crystal; symmetry; theory; remark; result; measured
lone Zr in HfO2, 3.25 nm on 1.4 nm of SiO2 with a dipole of +0.4 V; -; DFT-HSE06; -; EB 0.000 eV; -
NiAs-type IrSn (11-20) surface; -; DFT-PBE; -; work function Φ 4.65 eV; -
Hg2CrO4; P2/c, no. 13; r2SCAN+rVV10; -; total magnetic moment per atom 0.00 μ_B/atom; -
Cu5Zn3S6; Cm, no. 8; DFT-r2SCAN; -; average volume per atom 17.2 Å^3/atom; -
GeS; P4/nmm; r2SCAN+D4; -; density 4.02 g cm⁻³; GeS (amorphous): density 3.31 g/cm³
Y2NiCl; Pnma, no. 62; a learned potential, on a structure that the potential relaxed and DFT didn't; -; "equilibrium volume V0 from ML force field relaxation only (no DFT relaxation) 23.74 Å^3/atom; MLIP formation energy (MLIP-relaxed structure, no DFT relaxation) -1.044 eV/atom; MLP-predicted formation energy with respect to competing phases for a structure relaxed by the MLP only, without DFT 84 meV atom⁻¹"; -
10^18.93 cm⁻³ Na-doped SnSe from growth at 345 °C and anion share 1; -; HSE (33% exact exchange) with charged-cell correction; -; acceptor energy level 0.00300 eV; -
LuBiO2Cl2; P4mm, no. 99; DFT-r2SCAN; -; total magnetic moment per atom 0.00 μ_B/atom; -
AcGaGe; P6/mmm; DFT-r2SCAN; -; formation energy -0.75 eV/atom; -
HfIrPt (100) surface; Pnma, no. 62; DFT-r2SCAN; -; surface energy 2.25 J/m²; -
AuZr3N2; Cmcm, no. 63; DFT-r2SCAN; -; total magnetic moment per atom 0.00 μ_B/atom; -
Tl7Sm6GaSe14; R-3, no. 148; DFT-HSE06; 4f levels left out; computed band-gap energy (incl. SOC) 0.76 eV; -
samarium oxychloride; P4/nmm, no. 129; DFT-r2SCAN; -; "density 6.24 g cm⁻³; E_hull (compound itself excluded from the hull) -173 meV atom⁻¹"; -
åkermanite (dicalcium magnesium disilicate); -; DFT-r2SCAN; -; "density 2.97 g cm⁻³; cohesive energy per atom 6.15 eV/atom"; density 2.94 g/cm³ (akermanite, mineral specific gravity)
PbHgTh2N2; P4mm, no. 99; DFT-r2SCAN; -; formation energy -1.33 eV/atom; -
strontium cyanamide; I4/mcm, no. 140; DFT-r2SCAN; -; "density 3.80 g cm⁻³; E_hull (compound itself excluded from the hull) 30 meV atom⁻¹; cohesive energy per atom 5.70 eV/atom"; -
CsNb2Se4; Pmm2; DFT-r2SCAN; -; "density 5.35 g cm⁻³; E_hull (compound itself excluded from the hull) -28 meV atom⁻¹; cohesive energy per atom 4.60 eV/atom"; -
delta-uranium trioxide; -; DFT-r2SCAN; -; average volume per atom 17.7 Å^3/atom; volume 17.82 Å³/atom (diffraction)
Sr2Mo2Ni15; R-3m, no. 166; DFT-r2SCAN; -; "density 8.21 g cm⁻³; cohesive energy per atom 4.43 eV/atom; total density of states (TDOS) at EF 0.89 per eV per atom"; -
Cs2BaKrO2; R-3m; rev-vdW-DF2; -; formation energy -1.50 eV/atom; -
double perovskite Ba2SmSbO6; -; PET-OMat corrected by r2SCAN, by classical dynamics; an upper limit; "log10 of the O tracer diffusion coefficient (or its upper bound) at 1200 K with 2% O vacancies, from MD with a DFT-corrected potential -6.75 cm²/s; log O-ion conductivity (or upper bound) at 1200 K with 2% O vacancies -1.98 log₁₀ of S/cm"; -
ErZrRu2; P4/mmm; DFT-PBEsol; -; average volume per atom 17.6 Å^3/atom; -
ThIr; Cmcm; DFT-PBEsol; -; "density 15.51 g cm⁻³; total density of states (TDOS) at EF 0.62 per eV per atom"; -
Mg3HfB4; P-6m2, no. 187; DFT-r2SCAN; -; computed band-gap energy 0.00 eV; -